Computed values

compound & symmetry & system & theory & remark & result & expt. \\
\hline
rhombohedral Cd4HgSSe4 & #160 & pressurized to 4 GPa & DFT-PBE & - & average volume per atom 26.9 A^3/atom & - \\
monoclinic Al3Cd3InO12Sc2 & #8 & - & SevenNet-0 (machine-learned potential) & - & incompressibility 151 GPa & - \\
orthorhombic AgAu2CuSn2 & #63 & +1.2% (001) biaxial strain & DFT-PBEsol & - & average volume per atom 19.0 A^3/atom & - \\
rhombohedral BiNa2O6P & #148 & - & DFT-PBE & - & formation energy -1.39 eV/atom & - \\
monoclinic AgAuNi4Sn4 & #6 & under uniaxial strain of +1.2% in the [010] direction & DFT (LDA) & - & maximum first-shell bond length around nickel 2.800 angstrom; avg. transverse strain εT -0.423 % & - \\
In3Ga2AlN6 & Cm & - & PBE0@PBE & - & calculated band gap Eg 2.40 eV & - \\
hexagonal NNb & #186 & - & DFT-PBE & doubtful: it includes the strain energy of another functional's geometry & formation energy -0.75 eV/atom & NNb (phase not stated): formation enthalpy = -59 kcal/mol (298 K) \\
tetragonal BaCl2O2Zr & #99 & pressurized to 4 GPa & HSE06@PBE & - & calculated min. direct gap 3.858 eV & - \\
AsIn3O6 & R3 & - & DFT-PBE & - & calculated band gap Eg 1.89 eV & - \\
ZnSiP2 & P4/mmm & - & PBE+SOC & doubtful & ⟨vF⟩ 9.941 10⁵ m/s & - \\
Bi3SbTe6 & R3m & - & PET-MAD-S 1.6+D3(BJ) (machine-learned potential) & - & average volume per atom 34.5 A^3/atom & - \\
half-Heusler NiSbSc & - & - & rSCAN & - & average volume per atom 18.6 A^3/atom & - \\
orthorhombic LaO4Ta & #31 & - & DFT-PBEsol & - & frequency of the lowest Γ-point optical mode (negative values denote imaginary frequencies) 14.59 cm-1 & - \\
Ta3NbC2 & P2/m & - & SCAN & - & D(E) averaged from about 0.4 eV below to about 0.4 eV above EF 0.279 states/eV per atom & - \\
tetragonal CsO12Os4Tl & #119 & - & DFT-r2SCAN & - & D(E) averaged from about 0.4 eV below to about 0.4 eV above EF 0.528 states/eV per atom & - \\
monoclinic Al2InN3 & #8 & +2.4% (010) biaxial strain & PBE0@PBE & - & calculated band gap Eg 3.02 eV & - \\
Mg2ScPO2 & I4/mmm & at 16 GPa & SevenNet-0 (machine-learned potential) & - & average volume per atom 12.5 A^3/atom & - \\
monoclinic C2SiTi & #8 & pressurized to 2 GPa & DFT-PBE & - & average volume per atom 11.7 A^3/atom & - \\
trigonal GaLiSSe & #156 & +2% (0001) biaxial strain & DFT (LDA) & - & D(E) averaged from about 0.2 eV below to about 0.2 eV above EF 0.182 states/eV per atom; ΔE vs. the undeformed cell 3.652 meV per atom; mean in-plane stress σ∥ (positive = tensile) 1.416 GPa & - \\
MoO6W & - & atomically thin sheet, uniaxial strain εyy = -2%, y in-plane and ⊥ shortest lattice vector & DFT-PBE & doubtful & conduction band minimum below the vacuum level 7.83 eV & - \\
monoclinic BiCu3InNi3 & #6 & -0.5% (001) biaxial strain & SevenNet-l3i5 (machine-learned potential) & doubtful: it relaxed to a cell whose proportions differ from the given one's by over 8% & average volume per atom 14.5 A^3/atom & - \\
P-AuBr & - & under uniaxial strain of -1% in the [100] direction & PET-OMat-S+D3(BJ) (machine-learned potential) & - & average volume per atom 27.1 A^3/atom & unstrained AuBr (P42/ncm): volume = 28.02 Å³/atom (diffraction) \\
rhombohedral GeSi7 & #160 & - & DFT-PBE & - & electron effective mass m* 0.27 m₀ & - \\
hexagonal GaInS2 & #187 & - & HSE06@PBE & - & calculated min. direct gap 1.811 eV & - \\
cubic Cr3GaO & #221 & pressurized to 10 GPa & vdW-DF-cx & without LO-TO splitting & ω_max(Γ) 550 cm-1 & - \\
cubic Al2AuPd & #225 & - & LDA (VWN) & - & D(E) averaged from about 0.2 eV below to about 0.2 eV above EF 0.207 states/eV per atom; ⟨vF⟩ 12.47 10⁵ m/s & - \\
hexagonal B4Co11Dy3 & #191 & - & DFT-PBE & - & lattice parameter a 5.024 angstrom; unit-cell parameter c 9.724 angstrom & a = 5.043 Å (Ce3Co11B4 type, 298 K) \\
orthorhombic O4TaTi & #31 & - & SCAN & - & net spin moment 0.09 μB per atom & - \\
rhombohedral GeS2Sn & #160 & - & DFT-PBE & - & average volume per atom 23.1 A^3/atom & - \\
SrCu2Ge2 & I4/mmm & - & DFT (LDA) & - & D(E) averaged from about 0.2 eV below to about 0.2 eV above EF 0.301 states/eV per atom & - \\
orthorhombic ClNdO & #67 & - & DFT-PBEsol & - & ρ 6.155 g/cm^3; mean NN distance 2.562 angstrom; lattice parameter a 5.576 angstrom; lattice parameter b 5.605 angstrom; unit-cell parameter c 6.757 angstrom; mean bond length between the Cl site and its 18 nearest neighbours 3.381 angstrom & - \\
hexagonal BiSbZr6 & #187 & - & DFT-PBE & - & D(E) averaged from about 0.2 eV below to about 0.2 eV above EF 1.203 states/eV per atom & - \\